Calculated properties

We ran HISS on B6Sr (#221) (structure from r2SCAN relaxation) and found that its computed direct gap Eg^dir is 0.60 eV. Measurements on it find a band gap of 1.15 eV (cubic hexaboride, single crystal, ARPES). When wurtzite-derived N3PZn2 is calculated with GGA-PBEsol, the cell volume per atom is 10 Å^3/atom. When PtCu3 (Pm-3m) is calculated with HSEsol, the formation energy from the elements is -0.2 eV per atom. Experiment gives it a formation enthalpy of -43.19 kJ/mol (powder, direct synthesis calorimetry). When seligmannite AsCuPbS3 is calculated with DFT-LDA, the clamped-ion dielectric permittivity ε(∞) is 11.3.